DFT results

- CoPd<sub>3</sub>Ge<sub>2</sub>Si<sub>2</sub> (Pm, #6): MACE-MPA-0 (machine-learned potential) (remark: without LO-TO splitting) maximum zone-center phonon frequency (no LO-TO splitting) 303 1/cm
- zinc-blende InP (F-43m, #216): PBEsol+D3(BJ) (remark: without LO-TO splitting) maximum zone-center phonon frequency (no LO-TO splitting) 309 1/cm; vs experiment: highest zone-centre phonon = 308.2 cm⁻¹ (zincblende, 4.2 K, quoted from earlier work)
- cadmium copper cobalt oxide (CdCuCo<sub>4</sub>O<sub>8</sub>) (F-43m, #216): CHGNet 0.3.0 (machine-learned potential) (remark: without LO-TO splitting) maximum zone-center phonon frequency (no LO-TO splitting) 589 1/cm
- HfZrCN (P4/mmm, #123): PET-OMAD-S (machine-learned potential) (remark: without LO-TO splitting) maximum zone-center phonon frequency (no LO-TO splitting) 571 1/cm